First-principles data

When CsCl-type MnNi is calculated with MACE-MPA-0 (machine-learned potential), the atomic volume is 12.6 Å³/atom. When MnNi (Pm-3m) is measured, the volume is 13.23 Å³/atom (diffraction).
We ran DFT-PBEsol on CuLuO3 (#57) and found that its atomic volume is 11.5 Å³/atom.
We ran DFT (r2SCAN) on Ni4Y2MgGe3 (#115) and found that its atomic volume is 16.1 Å³/atom.
When MnW5 (Cmmm) (no spin) is calculated with DFT-PBEsol, the atomic volume is 14.9 Å³/atom.
When AlLuZnTe4 (#82) is calculated with BEEF-vdW, the atomic volume is 36.2 Å³/atom.
When Zn2HgCdS4 (#1) is calculated with Stillinger-Weber (force field), the atomic volume is 22.3 Å³/atom.
We ran MACE-MPA-0 (machine-learned potential) on NbV4Rh5 (P4/mmm) and found that its atomic volume is 14.2 Å³/atom.
We ran mBEEF on AlTi4CN2 (#187) and found that its atomic volume is 11.4 Å³/atom.
When Mn3As (#223) is calculated with DFT (r2SCAN) (remark: doubtful), the atomic volume is 14.9 Å³/atom.
When C9H5F3MoO3 (#1) (external pressure of 4 GPa) is calculated with r2SCAN+D3(BJ), the atomic volume is 9.8 Å³/atom. In the lab, C9H5F3MoO3 (P1) at ambient pressure shows a volume of 12.06 Å³/atom (123 K, diffraction).
When Zn4S3Te (#160) (external pressure of 2 GPa) is calculated with PET-MAD-S 1.6 (machine-learned potential), the atomic volume is 21.1 Å³/atom.
When InAgAuCo (#119) (external pressure of 6 GPa) is calculated with DFT-PBEsol, the atomic volume is 15.4 Å³/atom.
We ran DFT (r2SCAN) on SnCr2Nb6 (#44) ((001) in-plane biaxial strain of -1.5%) and found that its atomic volume is 16.6 Å³/atom.
When Nb5TaC6 (#38) is calculated with DFT (r2SCAN), the atomic volume is 11.6 Å³/atom.
When Sn4MgS5 (#87) is calculated with hybrid DFT (HSE06), the atomic volume is 23.8 Å³/atom.
We ran DFT (r2SCAN) on BiTe (#225) ((001) in-plane biaxial strain of +0.75%) and found that its atomic volume is 34.3 Å³/atom. Experimentally, unstrained BiTe (Fm-3m) has a volume of 33.85 Å³/atom (diffraction).
We ran hybrid DFT (HSE06) on LiNbO2 (P63/mmc) (+1.5% uniaxial strain along [1-100]) and found that its atomic volume is 9.5 Å³/atom. In experiments on unstrained LiNbO2 (P63/mmc), the volume is 9.66 Å³/atom (diffraction).
When AgLiSc2S4 (#46) is calculated with DFT-PBEsol, the atomic volume is 18.2 Å³/atom.
When Pd3Ti (#59) ((001) in-plane biaxial strain of +1.5%) is calculated with DFT-PBEsol, the atomic volume is 14.8 Å³/atom. Experimentally, unstrained Pd3Ti (Pm-3m) has a volume of 13.94 Å³/atom (diffraction).
We ran PET-OMAD-S (machine-learned potential) on Zn3Hf2Si (#69) and found that its atomic volume is 15.8 Å³/atom.
We ran rev-vdW-DF2 on HfPtS3Te (P3m1) (+3% uniaxial strain along [0001]) and found that its atomic volume is 23.2 Å³/atom.
We ran DFT (r2SCAN) on CoGe2 (#64) (uniaxially strained by -2% along [100]) and found that its atomic volume is 14.0 Å³/atom.
When Ta4N5 (#87) is calculated with DFT-PBEsol, the atomic volume is 11.0 Å³/atom.
When Ni2Al (I4/mcm) is calculated with DFT (r2SCAN), the atomic volume is 11.9 Å³/atom.